Simulation summary

MS-B86bl predicts that Au6AgAl2 intermetallic in No. 69 (remark: doubtful: it includes the strain energy of another functional's geometry) has a formation energy per atom of -0.29 eV/atom.
LDA gives Ba2IrCuIn4 intermetallic in No. 38 (remark: doubtful: it includes the strain energy of another functional's geometry) a formation energy per atom of -0.34 eV/atom.
GGA-PBEsol gives rock salt aluminium antimonide in No. 225 a formation energy per atom of 0.03 eV/atom. In the lab, AlSb (F-43m) shows a formation enthalpy of -50.4 kJ/mol, or -0.261 eV per atom.
SevenNet-l3i5 (machine-learned potential) predicts that WPt4 intermetallic in No. 87 has a formation energy per atom of -0.31 eV/atom.
GGA-PBEsol gives V5RhGa2 in P-4m2 a formation energy per atom of -0.37 eV/atom.
optPBE-vdW gives RbBiSTe in No. 160 a formation energy per atom of -0.79 eV/atom.
HSE gives ScP in P63/mmc (started as NiAs type) (remark: doubtful: it includes the strain energy of another functional's geometry) a formation energy per atom of -1.58 eV/atom. Experiment gives ScP (Fm-3m) a formation enthalpy of -343 kJ/mol (298 K, Knudsen effusion at 1767-2209 K).
HSE gives RbKHgSb in P-6m2 (remark: doubtful: it includes the strain energy of another functional's geometry) a formation energy per atom of -0.30 eV/atom.
MS-B86bl predicts that SrCu intermetallic in No. 139 has a formation energy per atom of 0.03 eV/atom.
vdW-DF2 gives GaSb4P2As3 in No. 160 (remark: doubtful: it includes the strain energy of another functional's geometry) a formation energy per atom of 0.16 eV/atom.
GGA-PBEsol gives TaFeNi2 intermetallic in No. 123 a formation energy per atom of -0.27 eV/atom.
GGA-PBEsol predicts that Ta3Mo5 in R32 has a formation energy per atom of 0.01 eV/atom.
MACE-MPA-0 (machine-learned potential) gives FeGaSn intermetallic in No. 47 (remark: not the ground state) a formation energy per atom of 0.02 eV/atom.
HSE predicts that the cesium strontium bismuth bromide CsSrBiBr6 in No. 163 has a formation energy per atom of -1.65 eV/atom.
PET-OMat-S (machine-learned potential) gives the yttrium chromium silicide Y2Cr2Si3 in No. 12 a formation energy per atom of -0.28 eV/atom.
r²SCAN predicts that the barium titanium lead oxide BaTiPb2O6 in No. 99 has a formation energy per atom of -2.24 eV/atom.
optB88-vdW predicts that Pd3Se4 in C2/m (remark: doubtful: it includes the strain energy of another functional's geometry) has a formation energy per atom of -0.23 eV/atom.
HSE predicts that TaNiCo4 intermetallic in No. 216 (remark: doubtful: the run may have ended in a false, metastable or unconverged electronic or spin state) has a formation energy per atom of -0.03 eV/atom.
MACE-MPA-0 (machine-learned potential) gives the scandium zinc oxide Sc3ZnO in No. 63 a formation energy per atom of -1.41 eV/atom.
LAK gives CrCo3 in Pm-3m (remark: doubtful: a missing or small moment may come from starting with too little spin, or none) a formation energy per atom of 0.68 eV/atom.
LDA predicts that ZrTeClI in R3m has a formation energy per atom of -1.07 eV/atom.
r2SCAN+D3(BJ) predicts that TiS3 in Cmcm has a formation energy per atom of -1.23 eV/atom.
RPA@r2SCAN gives KGeP in No. 160 a formation energy per atom of -0.36 eV/atom.
r²SCAN gives V2Cr4C3N3 in P3m1 a formation energy per atom of -0.43 eV/atom.
LAK predicts that Pb2ZnWO6 in Fm-3m (remark: doubtful: it includes the strain energy of another functional's geometry) has a formation energy per atom of -1.89 eV/atom.
LDA predicts that Rb2AsGeH in P21/m has a formation energy per atom of -0.43 eV/atom.
HSE predicts that CaSbAsO6 in No. 149 (remark: doubtful: it includes the strain energy of another functional's geometry) has a formation energy per atom of -1.90 eV/atom.
SevenNet-0 (machine-learned potential) predicts that BaAs2O6 in No. 15 has a formation energy per atom of -1.77 eV/atom.
RPA@r2SCAN predicts that HfVIr6 in Fm-3m has a formation energy per atom of -0.67 eV/atom.
MACE-MPA-0 (machine-learned potential) gives BiSb3S3Te3 in No. 44 (remark: doubtful: it relaxed to a cell whose proportions differ from the given one's by over 8%) a formation energy per atom of -0.01 eV/atom.
r²SCAN gives ordered Cd0.8Hg0.2O in No. 87 a formation energy per atom of -1.06 eV/atom.
r²SCAN predicts that CaBi2ZrO6 in P-6m2 has a formation energy per atom of -2.19 eV/atom.